Computed values

r²SCAN+rVV10 run on Rh₂FeTe₄ (C2/m, no. 12) finished: maximum local magnetic moment = 3.08 Bohr magnetons, magnetization = 0.00 T, abs(P(E_F)) = 0.00 %, magnetic energy difference ΔE = E_other − E_FM (lowest-energy other order) = -79 meV per magnetic atom
the study of doping limits (r²SCAN+rVV10, against HSE06's band edges) run on Sn₂Cd₂As₃P (C2, no. 5) finished: CBM energy minus n-type Fermi-level pinning energy = -0.65 eV, Fermi-level limit for hole doping, measured upward from the top of the valence band = -0.03 eV, larger of the doping-limit offsets E_C − E_lim(n) and E_lim(p) − E_V = -0.03 eV
r²SCAN run on Ni2HfSi (Pnma) finished: bulk elastic modulus = 196 GPa
r²SCAN+rVV10 run on Ti2In2N (R-3m) finished: mean atomic volume = 16.3 Å^3/atom
r²SCAN+rVV10 run on CO₂ (carbon dioxide) (Cmce, no. 64) finished: bulk elastic modulus = 11 GPa [experiment: CO2 (Pa-3): bulk modulus 8 GPa (from measured speeds of sound)]
r²SCAN run on güggenite (MgCu₂O₃), (011)-oriented surface (remark: may be polar) finished: surface formation energy = 0.93 J/m2
r²SCAN+DMFT at 600 K with a fixed double counting run on FeAl (iron monoaluminide) (P4/mmm, no. 123), double counting: fixed, kelvin: 600 finished: minimum of the magnetic-ion character at the VBM and at the CBM (DMFT, 0 if gapless or if the gap is set by a wide band) = 0.00 %
r²SCAN run on PrMoO4Br (C2/m), (100) surface finished: r²SCAN adsorption energy E_ads of molecularly adsorbed H₂ = -0.15 eV
r²SCAN run on Pd4AlSi (Pmc21) finished: modulus of elasticity in shear = 48 GPa, E = 132 GPa
r²SCAN run on M'-lutetium tantalate (P2/c, no. 13) finished: formation energy of a surface O vacancy = 6.91 eV
r²SCAN run on WMn8Ni9Al18 (C2/m), (010) surface finished: surface formation energy = 1.76 J/m2
r²SCAN run on (102) AlPd₂Mg surface (P4/mmm, no. 123) finished: surface formation energy = 1.31 J/m2
r²SCAN+rVV10 run on K₂ZnBr₄ (potassium tetrabromozincate) (P2₁/m, no. 11), (11-1)-oriented surface finished: surface formation energy = 0.22 J/m2
r²SCAN run on Ga4Al2O9 (C2/m) finished: E_form = -2.49 eV/atom
r²SCAN run on Ir₅Y₂B₄ (Fmmm, no. 69) finished: elongation of the equilibrium morphology = 1.03, Wulff shape flatness = 1.06, dominant facet family's share of the equilibrium crystal shape (ECS) area = 29.8 %, mean surface energy of the equilibrium morphology = 2.11 J/m2, energy of formation for a particle 5 nanometres in size = -0.599 eV/atom, sphericity of the Wulff shape = 0.96
r²SCAN run on (114) Zn₈ZrGe₃Si₄P₁₆ surface (I-4, no. 82) finished: surface formation energy = 0.95 J/m2